Calculated properties

- Al2CuPt3 in P4/mmm, #123, (110) face, 8.0 Å film: DFT (LDA) density of electronic states g(E) within roughly 0.2 eV on either side of the Fermi level 0.390 states/eV per atom
- honeycomb lithium iridate: DFT-r2SCAN a 5.273 Å, b lattice parameter 8.406 Å, c 5.161 Å; vs measured: a = 5.17, b = 8.937, c = 5.123 Å (powder XRD, on the paper's own axes)
- MAX-phase GaTi2N, Bi_Ti, 1 in 16: DFT-PBEsol ΔE_sub 5.43 eV
- AgRbI2 in I-4m2, #119: DFT-PBEsol (remark: without LO-TO splitting) top zone-centre optical mode 109 1/cm
- Au5MgSr in I-4m2, #119: rev-vdW-DF2 (remark: doubtful: it includes the strain energy of another functional's geometry) E_f -0.54 eV per atom
- hexagonal chromium disilicide, Re_Si, 1 in 18: DFT (LDA) calculated occupied-unoccupied gap 0.000 eV
- Ru2YbSi2 in I4/mmm, #139, (100) face, 6.2 Å film: HSEsol (remark: doubtful: it includes the strain energy of another functional's geometry) specific surface energy 2.35 J/m2
- Cd2HgZnTe4 in Pm, Cu substituting for Hg, 1 in 4: DFT-HSE06 calculated maximum bandgap in the neighbourhood of the Fermi energy 1.177 eV, calculated occupied-unoccupied gap 0.000 eV
- MoNaCl6 in R-3, #148, neutral Na_Mo, 32-atom cell: DFT-r2SCAN density of electronic states g(E) within roughly 0.4 eV on either side of the Fermi level 0.503 states/eV per atom, spin polarisation in the vicinity of the Fermi level -56.28 %, total spin magnetic moment of the cell 1.002 Bohr magnetons, maximum spin magnetic moment on a single atom 0.290 Bohr magnetons
- Ni5Fe3Mn2 in P2/m, #10: DFT-r2SCAN (remark: doubtful: the cells may be in different spin or electronic states, so their differences needn't come from the stated change) density of electronic states g(E) within roughly 0.4 eV on either side of the Fermi level 0.620 states/eV per atom
- caesium iodate (CsIO3) in Pmn2_1, #31, (100) face, 13.1 Å film: DFT (LDA) (remark: doubtful: it includes the strain energy of another functional's geometry) specific surface energy 0.32 J/m2
- Ir2CaSiGe in I4mm, #107, neutral V_Ir, 25-atom cell, from the pure elements: SCAN (remark: doubtful: it includes the strain energy of another functional's geometry) energy of formation 2.06 eV
- Zn3Hg4Te7 in Cm, #8, Al_Hg (site 4 of 4), 1 in 12: DFT-r2SCAN a 7.756 Å, b lattice parameter 4.511 Å, c 26.00 Å, avg. dopant–NN distance (4 neighbors) 2.639 Å, relative change in volume per atom -0.250 %
- RhY3Ge3 in P-1, #2, neutral V_Ge (next to 1 Ge, 1 Rh and 7 Y), 28-atom cell, from the pure elements: DFT-r2SCAN energy of formation 3.15 eV
- LuO2 in C2/m, (010) surface, 7.1 Å film: MACE-MPA-0 (machine-learned potential) specific surface energy 1.26 J/m2
- CuPd2CoFe4 in P4/mmm, #123: MACE-MPA-0 (machine-learned potential) mean atomic volume 12.9 Å^3/atom
- MgTaRu2 in Fm-3m, (110) surface, 4.4 Å film: HLE17 work function 4.87 eV
- fcc elemental iron in Fm-3m, #225, Sb_Fe, 1 in 27: DFT-r2SCAN a 3.676 Å, avg. dopant–NN distance (12 neighbors) 2.637 Å, relative change in volume per atom 1.862 %
- Mo3TaS6Se2 in P-6m2, #187, I_Se, 1 in 8: r2SCAN+D3(BJ)+SOC (remark: doubtful: it includes the strain energy of another functional's geometry) ΔE_sub 0.48 eV
- SnGe7Se7Te in Pm, neutral Cu interstitial, 32-atom cell, from the pure elements: DFT (LDA) (remark: doubtful: it includes the strain energy of another functional's geometry) energy of formation 0.62 eV
- In3Al3B2N8 in Cmm2, Cd substituting for In (site 2 of 2), 1 in 6: SCAN+rVV10 calculated maximum bandgap in the neighbourhood of the Fermi energy 1.155 eV, calculated occupied-unoccupied gap 0.000 eV
- Fe7Ga3 in C2/m: BEEF-vdW calculated bandgap energy 0.00 eV
- YLaPS in R3m, #160: DFT-r2SCAN mean atomic volume 24.3 Å^3/atom
- Sn3HfS8 in Pm, #6: HSE06+D3(BJ) calculated maximum bandgap in the neighbourhood of the Fermi energy 1.091 eV, calculated occupied-unoccupied gap 1.091 eV
- Mg2Ga3AlO8 in C2/m, neutral Mg vacancy, 28-atom cell, from the pure elements: r2SCAN+rVV10 energy of formation 9.50 eV
- Al6Ni3Co2Rh in Amm2, #38, Ga_Co (site 2 of 2), 1 in 4: DFT-PBEsol ΔE_sub 1.81 eV
- SnGaAgS4 in I-4, #82: DD-RSH-CAM calculated maximum bandgap in the neighbourhood of the Fermi energy 3.078 eV, calculated occupied-unoccupied gap 3.078 eV
- Au7Pd5, (100)-oriented film, about 13 Å thick ({10-12} on the underlying hexagonal axes), with Ag for the outermost Au: HISS calculated bandgap energy 0.00 eV
- scandium oxide chloride (ScOCl) in Pmmn, #59, two-dimensional structure, 1 layer: DFT (LDA) average electron effective mass 1.16 m0
- Mg3Au2In4 in C2/m: DFT-HSE06 E_f -0.28 eV per atom
- MgSc4C2S in P-6m2, (11-20) surface, 6.7 Å film: DFT-HSE06 (remark: doubtful: it includes the strain energy of another functional's geometry) specific surface energy 1.47 J/m2
- FePt4Ni4 in I4/mmm, (100) surface, 7.8 Å film: r2SCAN+rVV10 specific surface energy 2.76 J/m2